[SevenNet-l3i5 (machine-learned potential)] H3GaNF3 (Aem2): V/N = 10 Å³/atom [measured: volume = 9.14 Å³/atom (diffraction)]
[rev-vdW-DF2] B₃N₂P (Cmcm, No. 63): V/N = 11 Å³/atom
[DFT-PBEsol] Ag₄AlAu₄ (Cm, No. 8): V/N = 17 Å³/atom
[DFT-HSE06] Cu₆TiY (Pmm2, No. 25): V/N = 15 Å³/atom